Simulation summary

- Be3ZnTe4 (No. 215): r2SCANh theoretical band gap 2.8 eV
- CuYH4 (No. 125): HSE06 theoretical band gap 1.4 eV
- Sc16Zn7RaO32 (No. 8): r2SCANh theoretical band gap 4.8 eV
- BiY3O6 (No. 2): r2SCAN theoretical band gap 3.6 eV
- Li6Nb5WOF35 (P1): r2SCAN+rVV10 theoretical band gap 4.6 eV
- ReW3N8 (No. 187): r2SCAN theoretical band gap 0.0 eV
- NbZrSr2Rb4O7N (No. 7): DD-RSH-CAM with spin-orbit coupling theoretical band gap 5.6 eV
- Al6GaIn8AgO24 (No. 156): r2SCANh theoretical band gap 1.9 eV
- SnTa4Hf2Sc4C8 (No. 10): r2SCAN theoretical band gap 0.0 eV
- SnGa4In2ZnN8 (No. 81): r2SCAN theoretical band gap 0.7 eV
- CuBiP2Se6 (No. 15): HSE06+D3 theoretical band gap 1.8 eV; vs experiment: CuBiP2Se6 (P-31c): band gap 1.2 eV (powder, 295 K, diffuse reflectance)
- ScSbO3 (Pnma): DD-r2SCANH with spin-orbit coupling theoretical band gap 3.8 eV
- ZrCe2O6 (No. 164): r2SCAN theoretical band gap 2.1 eV
- Ir4Si3As2Te3 (P-1): DD-r2SCANH with spin-orbit coupling theoretical band gap 0.9 eV
- NaCuU2V2O12 (P21): r2SCANh theoretical band gap 2.3 eV
- TiZnN2 (No. 9): HSE06 theoretical band gap 3.0 eV
- Rb2HI (No. 166): HSE06 theoretical band gap 4.4 eV
- Y2Ca5O8 (No. 71): HSE06 theoretical band gap 4.7 eV
- ReSeS (No. 2): HSE06 with spin-orbit coupling theoretical band gap 1.5 eV; vs experiment: ReSeS (alloy, P-1): optical gap 1.39 eV (exciton peak in optical absorption)
- LiCa5V3O9 (C2/m): HSE06 theoretical band gap 2.1 eV
- BaH2S4 (No. 4): an optimally tuned hybrid with spin-orbit coupling theoretical band gap 3.1 eV
- Ga3CuNi2Y6Lu6Ge6 (No. 11): r2SCAN theoretical band gap 0.0 eV
- ilmenite-type NiMnO3 (R-3): r2SCANh theoretical band gap 3.0 eV; vs experiment: NiMnO3 (rhombohedral, R-3): band gap 2.2 eV (nanostructure, UV-visible absorption)
- Mg4PoSe3 (No. 12): r2SCAN theoretical band gap 0.9 eV